Computed values

As measured, GeSb2Te4 (alloy, R-3m) has a highest zone-centre phonon of 172.5 cm⁻¹ (film, Raman scattering at 633 nm). GeSb2Te4 [R3m] was studied in r2SCAN+rVV10 (remark: without LO-TO splitting), where its top optical phonon equals 186 cm-1.